In5S4Se2 (R-3m, No. 166)
functional: r2SCAN
theoretical E_gap: 0.0 eV

As2GeS3Zn4 (I-4m2, No. 119)
functional: HSE06
theoretical E_gap: 1.3 eV

NaYCd2Te2Se2 (P-3m1)
functional: G0W0 with spin-orbit coupling
theoretical E_gap: 2.4 eV

orthorhombic B3BiO6
functional: HSE06
theoretical E_gap: 5.4 eV
experiment: B3BiO6 (C2): band gap = 4.55 eV (single crystal)

CoFeP2 (P2_1/c, No. 14)
functional: r2SCAN
theoretical E_gap: 0.0 eV

AgGaS2 (Pmc2_1, No. 26)
functional: TASK
theoretical E_gap: 2.2 eV
experiment: AgGaS2 (I-42d): band gap = 2.67 eV

BeCu (Pm-3m, No. 221)
functional: revTPSS
theoretical E_gap: 0.0 eV

GeSi2As3 (Cm)
functional: TASK
theoretical E_gap: 0.9 eV

Sb(BO3)(TeO3) (P31c)
functional: DD-RSH-CAM with spin-orbit coupling
theoretical E_gap: 5.7 eV

KMoS (P6_3/m, No. 176)
functional: r2SCAN
theoretical E_gap: 0.0 eV

Al6B7N7Se6Si6 (P3, No. 143)
functional: HSE06
theoretical E_gap: 2.0 eV

AlC2P (I-42d, No. 122)
functional: an optimally tuned hybrid
theoretical E_gap: 2.4 eV

InSeTe (P2_1/c, No. 14)
functional: HSE06
theoretical E_gap: 1.4 eV

C4GdY (Cmmm, No. 65)
functional: r2SCAN
theoretical E_gap: 0.0 eV

ordered ZnAs0.5P0.5 (Pca2_1, No. 29)
functional: HSE06
theoretical E_gap: 1.1 eV

S (P3_221, No. 154)
functional: HSE06
theoretical E_gap: 2.9 eV
experiment: S (Fddd): band gap = 2.65 eV (298 K)

CdCs2HgMgTe4 (I222, No. 23)
functional: HSE06
theoretical E_gap: 2.4 eV

Br2NiO6 (P2_1, No. 4)
functional: r²SCAN+U
theoretical E_gap: 3.5 eV

Cl20S30Sn20Te9 (P1, No. 1)
functional: HSE06
theoretical E_gap: 0.3 eV

O6TaV2 (P4_1, No. 76)
functional: r²SCAN+U
theoretical E_gap: 0.5 eV

BeMgS2 (Pca2_1, No. 29)
functional: DD-r²SCANH
theoretical E_gap: 5.5 eV

Ca3Al2Si2Te2 (R-3m)
functional: HSE06
theoretical E_gap: 0.3 eV

BaBr3Cl11W6 (P1, No. 1)
functional: HSE06
theoretical E_gap: 4.2 eV

Ga2InN3 (Imm2, No. 44)
functional: r²SCANh
theoretical E_gap: 1.8 eV

Cd8Te7Se (F-43m)
functional: DD-r²SCANH with spin-orbit coupling
theoretical E_gap: 1.4 eV

GaO7SbScY (Ima2, No. 46)
functional: HSE06
theoretical E_gap: 4.6 eV

AgCuH4Li2 (I-42m, No. 121)
functional: HSE06
theoretical E_gap: 1.6 eV

ordered GeTe0.75S0.25 (C2/m, No. 12)
functional: HSE06
theoretical E_gap: 0.0 eV

RhRuTe2TmZr (R3m, No. 160)
functional: HSE06
remark: 4f levels left out
theoretical E_gap: 1.2 eV

Be4HgI10 (I-4, No. 82)
functional: DD-RSH-CAM with spin-orbit coupling
theoretical E_gap: 5.1 eV

ordered Mg0.5Zn0.5S (R3m, No. 160)
functional: HSE06
theoretical E_gap: 3.6 eV

RbTiO(NO3)3 (P21/c)
functional: HSE06
theoretical E_gap: 4.4 eV